crystal	symmetry	case	functional	remark	result	measured
CdZn3SeTe3	P3m1	at 1.5 GPa	Stillinger-Weber (force field)	-	mean atomic volume 27 Å³ per atom	-
AgIn2Sn2	I4mm	-	PBE+D3(BJ)	-	electronic DOS in a window of about ±0.2 eV centered on the Fermi energy 0.454 states/eV per atom	-
CsKAgAuCl₆	F-43m	-	PBE+D3(BJ)+SOC	-	electronic DOS in a window of about ±0.2 eV centered on the Fermi energy 0.239 states/eV per atom	-
CuAu-ordered AgInSe₂	P-4m2	-	PBEsol	-	unit cell dimension a 4.207 Å; unit-cell parameter c 6.150 Å; ρ 5.806 g/cm^3; mean nearest-neighbour distance 2.601 Å; minimum first-shell coordination distance d_min of Se 2.597 Å; first-shell Se bond distance (max.) 2.615 Å	AgInSe2 (chalcopyrite, I-42d): density 5.81 g/cm³ (X-ray)
LiAgF₂	Cm	uniaxially strained by -0.8% along [100]	PBEsol	-	ΔE vs. the undeformed cell 0.133 meV atom⁻¹; uniaxial stress (tension positive) -0.423 GPa	-
InGaAlN3	Imm2	-	PET-OMAD-S (machine-learned potential)	-	mean atomic volume 12 Å³ per atom	-
ZnNiFe4O8	R3m	-	LAK	-	largest atomic spin magnetic moment 4.177 μ_B	-
Ga₂AsBi	P3m1	uniaxially strained by +1% along [1-100]	SevenNet-0 (machine-learned potential)	-	mean atomic volume 28 Å³ per atom	-
TiSi	Cmmm	-	PET-OMAD-S (machine-learned potential)	without LO-TO splitting	highest phonon wavenumber at q = 0 (without LO–TO splitting) 369 cm⁻¹	-
full-Heusler NbFe2Al	Fm-3m	-	r2SCAN	-	modulus of rigidity (Hill average) 145.7 GPa; E_VRH 360.4 GPa; C11 420.1 GPa; C12 131.8 GPa; C44 146.8 GPa	-
NaInS2	R-3m	-	r2SCAN+rVV10	-	calculated minimum direct band gap 2.539 eV	-
GaS	P6₃/mmc	NiAs-type before relaxation	r2SCAN+D3(BJ)	-	mean atomic volume 18 Å³ per atom	-
NiTi	P21/m	-3% biaxial strain in the (010) plane	PBE	-	unit cell dimension a 2.839 Å; unit-cell parameter b 4.154 Å; unit-cell parameter c 4.775 Å; ρ 6.575 g/cm^3; mean nearest-neighbour distance 2.471 Å; minimum first-shell coordination distance d_min of Ni 2.471 Å	NiTi (P21/m): a = 2.884, b = 4.11, c = 4.665 Å (10 K, powder neutron diffraction, on the paper's own axes); unstrained NiTi (martensite, P21/m): density 6.45 g/cm³ (typical value for wire)
Mn₆PtNiN₂	P4/mmm	ε_biax = +2.4% in the (001) plane, all other strains zero	LDA	-	mean nearest-neighbour distance 2.003 Å; minimum first-shell coordination distance d_min of N 1.814 Å; first-shell N bond distance (max.) 1.876 Å	-
IrMoO₅	Pmma	[001]–[010] shear strain: +2.4%	PET-MAD-S 1.6 (machine-learned potential)	-	ΔE vs. the undeformed cell 1.493 meV atom⁻¹; shear component of the stress tensor 1.696 GPa	-
Na₂SnMoO₆	R-3	-	PBE	-	direction-averaged hole mass mh (harmonic mean) 3.128 m_e	-
chalcopyrite AgGaS₂	-	-	PBEsol	doubtful	mean clamped-ion dielectric constant 7.598; static refractive index n(0) averaged over directions 2.756	electronic permittivity 5.7 (chalcopyrite), refractive index 2.4 (chalcopyrite)
Sn₂MnO₄	Fd-3m	-	PBE+U	-	largest atomic spin magnetic moment 4.590 μ_B	-
MoAg	R-3m	-	r2SCAN	doubtful	mean carrier speed at the Fermi energy 6.360 10⁵ m/s	-
MgSiSb2	Pna21	-	LDA	-	mean atomic volume 29 Å³ per atom	-
Hf₃PtS₃Se₅	P3m1	-	MACE-MPA-0+D3(BJ) (machine-learned potential)	-	C44 7.76 GPa; ν_VRH 0.289	-
B27 FeB	-	ε_biax = +2.4% in the (100) plane	MACE-MPA-0 (machine-learned potential)	-	mean atomic volume 8 Å³ per atom	unstrained FeB (Pnma): volume 8.23 Å³/atom (300 K, diffraction)
Bi₂Fe₄O₉	P2₁/c	-	PBE+U	-	magnetization M 0.0 μ_B/atom	-
La3ScO6	R-3	-1.5% biaxial strain in the (11-20) plane	PET-OMAD-S (machine-learned potential)	-	mean atomic volume 16 Å³ per atom	-